DFT results

ReCs<sub>2</sub>Cl<sub>6</sub> (Fm-3m, cubic), substitutional Se on the Cl site (SeCl), 1 out of 24 / DFT-PBEsol / ΔE<sub>sub</sub>: 1.84 eV
KNaSb2O6 (R3), neutral Na vacancy, 40-atom cell / DFT-PBE / mean outward relaxation of the nearest neighbours around the defect: 0.044 Å / largest atomic shift in the host crystal: 0.291 Å
SnGeSeTe (R3m, rhombohedral) / AM05 (remark: doubtful: it includes the strain energy of another functional's geometry) / E<sub>f</sub>: -0.24 eV/atom
GaInSc<sub>2</sub>N<sub>4</sub> (I4/mmm, tetragonal), substitutional Cd on the Ga site (CdGa), 1 out of 4 / DFT-PBE / lattice parameter a: 4.538 Å / unit cell dimension c: 9.144 Å / average bond length at the dopant site (6 nearest neighbors): 2.389 Å / lattice volume change on a per-atom basis: 2.289 %
hexagonal Gd<sub>2</sub>O<sub>3</sub>(0001) slab, thickness t = 5.8 Å / DFT-PBEsol / surface formation energy: 0.87 J/m²
CaF2 (Pnma), neutral F vacancy (3-fold site), 24-atom cell / PW91 / computed maximum gap around the Fermi energy: 5.497 eV / computed E<sub>LUMO</sub> − E<sub>HOMO</sub>: 0.775 eV; vs expt.: undoped CaF2 (Fm-3m): band gap = 11.8 eV
cuprite-type Ag<sub>2</sub>O(111) slab, thickness t = 5.4 Å / DFT-r2SCAN / computed band gap E<sub>g</sub>: 0.90 eV; vs expt.: bulk Ag2O (Pn-3m): band gap = 1.2 eV (approximate value)
PbBaCs<sub>8</sub>Br<sub>12</sub> (R-3, rhombohedral) / DFT-PBE / average high-frequency dielectric constant: 2.802 / n<sub>∞</sub> (orientational average): 1.674 / linear birefringence (e-ray index minus o-ray index): 0.013